Formula  Space group  System  Functional  Remark  Result  experimental value
CaY2ZrO6  R3  Cd substituting for Y (site 2 of 2), 1 in 8  RS-DDH  -  calculated largest energy gap near the Fermi level 5.383 eV; calculated E_gap (HOMO-LUMO) 0.000 eV; net μ_spin per cell 1 μ_B; largest local magnetic moment (spin contribution) 0.246 μ_B  -
Y2Au  Pnma  -  r²SCAN+D3(BJ)  -  cell volume per atom 26 Å³ per atom  volume = 26.05 Å³/atom (293 K, diffraction)
In8Te4Se3S  P3m1  neutral native S interstitial, 48-atom cell, from the pure elements  HSE06+D3(BJ)  doubtful: it includes the strain energy of another functional's geometry  ΔE_f -0.6 eV  -
Ba2Mg3Zn  R-3m  -  DFT (r2SCAN)  -  unit-cell parameter a 6.412 angstrom; unit cell dimension c 16.02 angstrom  -